Computed values

| Compound | Space group | System | expt. | Theory | Remark | Result |
|---|---|---|---|---|---|---|
| Na₆TiMn₂F₁₈ | P3̄m1, #164 | - | - | r²SCAN | - | largest spin moment on one atom 2.820 μB |
| Ca₃Mg₃N₄ | P2/m, #10 | - | - | r²SCAN | doubtful | hole mass (harmonic mean over directions) 1.778 m_e |
| Ta₅FeB₄ | P3̄m1, #164 | - | - | PBE | - | lattice constant a 3.195 Å; lattice constant c 29.52 Å |
| Ga3AlB2N6 | P-6m2 | - | - | r2SCAN+D3(BJ) | - | theoretical smallest direct gap 1.909 eV |
| In2Al4N5Sb | P3m1 | at 3 GPa | - | rev-vdW-DF2 | - | volume 14.1 Å³/atom |
| ZnGeBr₅Cl | - | freestanding sheet | - | LDA | - | electron affinity 5.65 eV |
| PbSi₂Ge₃ | P3m1, #156 | - | - | r²SCAN | - | theoretical band gap 0.00 eV |
| pyrite-type magnesium ditelluride | Pa3̄, #205 | (111) biaxial strain, ε = +3% | - | PBEsol | doubtful | static dielectric constant 15.3 |
| MgCdGe2O6 | Pmn21 | - | - | PBEsol | - | theoretical smallest direct gap 1.932 eV |
| CdBiS₂Br | C2/m, #12 | - | volume 24.94 Å³/atom (293 K, diffraction) | r²SCAN | - | volume 25.4 Å³/atom |
| P-copper tungsten sulfide | - | (001) biaxial strain, ε = +1.5% | - | PET-OMAD-S+D3(BJ) (machine-learned potential) | - | volume 20.0 Å³/atom |
| CuIn₄ | C2/m, #12 | at 6 GPa | - | PBE | - | volume 21.6 Å³/atom |
| 1T-PtSe2 | P-3m1 | +1% biaxial strain in the (0001) plane | - | PBE+D3(BJ) | - | density of states within about 0.2 eV of the Fermi level 0.246 states/eV per atom; energy relative to the unstrained cell 2.360 meV/atom; mean in-plane stress, positive in tension 1.907 GPa |
| RuGa₂ | Fddd, #70 | - | a = 8.19, c = 8.712 Å (orthorhombic TiSi2 type, ceramic, powder XRD, on the paper's own axes) | r²SCAN | - | density 9.512 g/cm³; mean distance to the nearest neighbour 2.557 Å; lattice constant a 4.727 Å; lattice constant b 8.187 Å; lattice constant c 8.680 Å; mean distance from the Ga site to its 10 nearest neighbours 2.664 Å |
| cubic perovskite SrNbO₃ | - | at the lattice parameters of BaNbO₃ | - | PBEsol | - | theoretical band gap 0.00 eV |
| Sr3GaNbO7 | I4mm | +1% biaxial strain in the (001) plane | - | PBEsol | - | strain normal to the (001) plane -1.098 % |
| CoTi | Pm3̄m, #221 | at the lattice parameters of CoFe | unstrained CoTi (Pm-3m): Debye temperature 400 K (from elastic constants, quoted from Siethoff) | PET-OMat-S (machine-learned potential) | - | longitudinal speed of sound in a polycrystal 6.765 km/s; transverse speed of sound in a polycrystal 2.567 km/s; elastic Debye temperature 384.4 K |
| tin dioxide | P3₂21, #154 | - | - | LDA+U | doubtful | hole mass (harmonic mean over directions) 2.758 m_e |
| Ba2TaTiO6 | Fm-3m | - | - | PBE | - | Poisson's ratio (Hill average) 0.248; longitudinal speed of sound in a polycrystal 6.333 km/s; transverse speed of sound in a polycrystal 3.665 km/s; elastic Debye temperature 508.0 K |
| C15 HfNi₂ | Fd3̄m, #227 | - | volume 13.72 Å³/atom (diffraction) | RPBE | - | volume 14.3 Å³/atom |
| Na₂CoC₂O₆ | P1̄, #2 | - | - | PBE+U | - | formation energy -1.90 eV/atom |
| ordered CdSe₀.₅Te₀.₅ | P4̄m2, #115 | - | - | PBE | - | theoretical smallest direct gap 0.393 eV |
| In₄TiAlAs₅P | Cm, #8 | - | - | PET-OMat-S (machine-learned potential) | - | shear modulus (Hill average) 22.30 GPa; Young's modulus (Hill average) 58.79 GPa; Poisson's ratio (Hill average) 0.318; longitudinal speed of sound in a polycrystal 4.184 km/s; transverse speed of sound in a polycrystal 2.162 km/s; elastic Debye temperature 239.4 K |
| Cd₂MgSe₃ | P3m1, #156 | ε_[11̄00] = +1.5%, uniaxial | - | PBEsol | - | mean transverse strain -0.537 % |